Simulation summary

With GGA-PBEsol, we obtain for Ge1 P2 Yb1 (space group P3m1, #156) (at 1 GPa) (remark: 4f levels left out) a calculated band gap Eg of 0.00 eV.
With PBE+D3(BJ), we obtain for 6R-TaSe2 (space group R3m) (started as R3m (form 2)) a calculated band gap Eg of 0.00 eV. As measured, TaSe2 (P63/mmc) has a band gap of 0 eV (a metal, no gap).
Calculations on polar orthorhombic zirconia ((001) biaxial strain, ε = +1%) with rigid-ion Morse (force field) yield a volume per atom of 11.6 Å3/atom. Measurements on unstrained ZrO2 (Pca21) find a volume of 11.28 Å³/atom (diffraction).
Calculations on SnS2 (tin disulfide) (space group Fd-3m, #227) with PBE+D3(BJ) yield a compression modulus of 42 GPa. In the lab, SnS2 (berndtite, P-3m1) shows a bulk modulus of 29 GPa (single crystal, linear P-V fit to 5 GPa, static compression).
Calculations on γ-Zn3P2O8 (space group P2_1/c, #14) (uniaxially strained by +2% along [010]) with GGA-PBEsol (remark: doubtful) yield a hole effective mass (harmonic mean over directions) of 2.342 m₀.
Calculations on TiZn2 (space group I4/mmm) with GGA-PBE yield a density of states within about 0.4 eV of the Fermi energy of 0.663 states/eV per atom.
With GGA-PBEsol, we obtain for hcp cobalt (at 5 GPa) a density of states within about 0.2 eV of the Fermi energy of 0.832 states/eV per atom, a spin polarization ratio near the Fermi energy of -59.78 % and a largest single-site spin moment (m_max) of 1.626 μB. Experiment gives Co (P63/mmc) at ambient pressure an ordered moment of 1.71 μB (powder, for Co).
Calculations on calcium indium phosphide (CaIn2P2) (space group P6_3/mmc, #194) with GGA-PBEsol yield a hole effective mass (harmonic mean over directions) of 0.134 m₀.